First-principles data

We ran GW (G0W0 from PBE) on Y2Se2Te (space group I-4m2) (at 6 GPa) (remark: doubtful: the step to a band edge, which was taken from another method's bands, may not hold here) and found that its computed smallest valence-to-conduction band gap at the same k-point is 1.057 eV. Measurements on Li2MnO3 (C2/m) find a volume of 8.24 Å³/atom (diffraction). When layered Li2MnO3 is calculated with MACE-MPA-0 (machine-learned potential) (remark: not the ground state), the cell volume per atom is 8.7 Å3/atom. When Li2CrO4 (dilithium chromate) (space group Cmcm) is calculated with PET-OMAD-S (machine-learned potential) (remark: without LO-TO splitting), the top zone-centre optical mode is 953 cm-1. We ran PBE on cubic perovskite lead metastannate (remark: doubtful) and found that its hole conductivity effective mass (directional harmonic mean) is 1.533 m_e. We ran PBEsol on MgHg2CoO4 (space group Cm) and found that its mean density of states in a window of roughly ±0.4 eV centred on E_F is 0.432 states/eV per atom and its maximum local spin moment is 2.235 Bohr magnetons. When ordered CdS0.5Se0.375Te0.125 (space group P3m1) is calculated with r2SCAN (remark: doubtful: the gap is so narrow that the bands may be inverted), the electron effective mass m* is 0.11 m_e. We ran PBE+D3(BJ) on CuZnAlAs2 (space group Pmmm) and found that its cell volume per atom is 19.1 Å3/atom. Measurements on GaP (F-43m) find a volume of 20.24 Å³/atom (diffraction). When zinc-blende GaP (space group F-43m) is calculated with PET-OMat-S+D3(BJ) (machine-learned potential), the cell volume per atom is 20.2 Å3/atom. We ran LAK on ordered In0.5Ga0.5P0.5As0.5 (space group P-4m2) ((001) biaxial strain, ε = +0.75%) and found that its electron effective mass m* is 0.07 m_e. When MnFePd (space group I4mm) is calculated with PW91, the mean density of states in a window of roughly ±0.4 eV centred on E_F is 1.059 states/eV per atom and the maximum local spin moment is 3.088 Bohr magnetons. We ran PBE on ScYN2 (space group P3m1) (at p = 3 GPa) and found that its unit-cell edge length a is 3.841 Å, its lattice constant c is 4.783 Å, its crystallographic density D_x is 4.397 g/cc, its mean distance to the closest neighbouring atom is 2.181 Å and its mean distance d_avg of the 4 nearest atoms from the Y site is 2.253 Å. We ran PBE0@PBE on ordered K0.5Li0.5BiO3 (space group R32) (at p = 3 GPa) and found that its computed smallest valence-to-conduction band gap at the same k-point is 1.653 eV. When ZnBi2TiO6 (space group P4/mmm) is calculated with SevenNet-0 (machine-learned potential), the ΔH_f is -1.61 eV per atom. When NiAg2Al5 (space group Pmm2) ((001) biaxial strain, ε = +2.4%) is calculated with PBEsol, the longest Ag bond length in the first coordination shell is 3.060 Å and the strain along the (001) plane normal is -2.084 %. When ordered SrHf0.5Zr0.5O3 (space group Pmm2) is calculated with MACE-MPA-0 (machine-learned potential), the bulk elastic modulus is 142 GPa. We ran r2SCAN+D4 on L1₀-ordered AgAu and found that its mean density of states in a window of roughly ±0.2 eV centred on E_F is 0.278 states/eV per atom and its avg. Fermi velocity v_F is 12.81 10⁵ m/s. When Fe9CoPtPd (space group Pm) (uniaxial strain ε = -1.6% along [001]) is calculated with PBEsol, the mean density of states in a window of roughly ±0.4 eV centred on E_F is 0.851 states/eV per atom, the DOS spin polarization near E_F is -45.22 %, the maximum local spin moment is 2.730 Bohr magnetons, the E_strained − E_unstrained is 1.626 meV/atom and the uniaxial stress σ (positive in tension) is -2.087 GPa. When MnFeAl4O8 (space group I-4m2) is calculated with PBE+U, the ΔH_f is -2.98 eV per atom. When wurtzite aluminium nitride (space group P6_3mc) ((10-10) biaxial strain, ε = +1.6%) is calculated with PBEsol, the E_strained − E_unstrained is 6.414 meV/atom and the avg. in-plane stress (+ = tension) is 6.176 GPa. We ran PBEsol on Cr3Se4 (space group C2/m) (lattice fixed to that of Ni3Se4) and found that its computed bandgap energy is 0.00 eV. We ran MACE-MPA-0 (machine-learned potential) on rock-salt hafnium mononitride (+2.25% equibiaxial strain in (001), other strain components zero) and found that its softest optical mode frequency at q = 0 (negative if unstable) is 354.9 cm-1. We ran LDA on GeO2 (germanium oxide) (space group Cc) ((001) biaxial strain, ε = -1.5%) and found that its electron effective mass m* is 0.50 m_e. We ran r2SCAN on ordered Hf0.25Zr0.25Ti0.5O2 (space group P2) (uniaxial strain ε = +0.5% along [010]) and found that its hole conductivity effective mass (directional harmonic mean) is 1.652 m_e. In the lab, unstrained PbF2 (cubic, Fm-3m) shows a band gap of 5.0 eV. When PbF2 (space group P212121) (on the lattice of SnF2) is calculated with HSE06@PBE, the computed bandgap energy is 5.50 eV. When a free-standing 2D crystal of AuAlSe2 (under an in-plane biaxial strain of +1.5%) is calculated with PBE0@PBE, the computed smallest valence-to-conduction band gap at the same k-point is 2.139 eV. We ran PET-OMat-S (machine-learned potential) on D03 TaW3 and found that its ΔH_f is -0.08 eV per atom. We ran PET-OMAD-S (machine-learned potential) on TaTi2VSi4 (space group Pmm2) (remark: doubtful: it relaxed to a cell whose proportions differ from the given one's by over 8%) and found that its cell volume per atom is 14.4 Å3/atom. When YSc2AlN4 (space group I-4m2) (uniaxial strain ε = +1.5% along [100]) is calculated with PBE, the cell volume per atom is 11.9 Å3/atom. We ran MS2 on Hg2ZnS2Se (space group I-4m2) (remark: doubtful: it includes the strain energy of another functional's geometry) and found that its ΔH_f is -0.33 eV per atom. When a sheet of BiSbSeTe2 (+3% uniaxial strain along a shortest lattice vector, other dimensions held) is calculated with PBEsol, the electron affinity (EA) is 4.74 eV. When Mg2CdGe3O6 (space group Cm) is calculated with r2SCAN, the computed smallest valence-to-conduction band gap at the same k-point is 1.884 eV. When Ti3Co3Ge2Si (space group P-6) ((0001) biaxial strain, ε = +1%) is calculated with PBEsol, the unit-cell edge length a is 6.093 Å, the lattice constant c is 3.688 Å, the crystallographic density D_x is 6.914 g/cc, the mean distance to the closest neighbouring atom is 2.406 Å, the shortest bond length from Si to its first coordination sphere is 2.306 Å and the longest Si bond length in the first coordination shell is 2.558 Å.